{"compound": "tetragonal CuTiW", "space_group": "P4/nmm, #129", "method": "Meep, on r2SCAN", "polarization extinction ratio (PER) of the wire grid at 248 nm [dB]": 34.2, "pass-axis transmittance of the wire grid at 248 nm [%]": 50}
{"compound": "monoclinic Ag4Al7Ca3(1 1 2) surface", "space_group": "C2/m, #12", "method": "DFT-r2SCAN", "work function Φ [eV]": 3.81}
{"compound": "orthorhombic LaGe (lanthanum monogermanide)", "space_group": "Cmcm, #63", "method": "DFT-r2SCAN", "E_form [eV atom⁻¹]": -0.94}
{"compound": "chalcopyrite lithium aluminum telluride", "system": "temperature: 300, mass of: Li, mass: 107.9", "method": "Boltzmann equation in r2SCAN, with Li's mass set to 107.9", "average lattice thermal conductivity at 300 K (BTE, r2SCAN) with the atomic mass of one element changed [W/mK]": 2.79, "lattice thermal conductivity along the most conductive direction at 300 K (BTE, r2SCAN, atomic mass of one element changed) [W/mK]": 3.04, "lattice thermal conductivity along the least conductive direction at 300 K (BTE, r2SCAN, one element's atomic mass modified) [W/mK]": 2.66, "ratio of maximum to minimum directional lattice thermal conductivity at 300 K from the Boltzmann transport equation with r2SCAN and an altered atomic mass for one element": 1.14, "direction-averaged κ_L at 300 K without isotope scattering (r2SCAN phonon BTE, modified atomic mass for one element) [W/mK]": 2.84, "mean relative phonon linewidth at 300 K (BTE, r2SCAN, one element's mass changed) [%]": 1.54}
{"compound": "CsHg3Bi", "space_group": "Cmcm", "system": "(112) surface", "method": "r2SCAN+rVV10", "γ_surf [J m⁻²]": 0.43}
{"compound": "delta-dinickel silicide", "lab value": "volume 10.92 Å³/atom (diffraction)", "method": "DFT-r2SCAN", "cell volume per atom [Å3/atom]": 10.7}
{"compound": "monoclinic Pt5Te4", "space_group": "P2_1/c, #14", "method": "r2SCAN, from the optical spectrum", "Drude plasma frequency [eV]": 3.35}
{"compound": "Ni2Mn3O8", "space_group": "Pmn21", "method": "r2SCAN+U, with HSE06's ε∞", "highest Γ-point phonon frequency including LO–TO splitting [cm-1]": 745, "birefringence in the static limit": 0.61}